According to rev-vdW-DF2, monoclinic gold trichloride (AuCl3) (P21/c, #14) has a cell volume per atom of 26 Å3/atom. Measurements on AuCl3 (P21/c) find a volume of 26.81 Å³/atom (diffraction).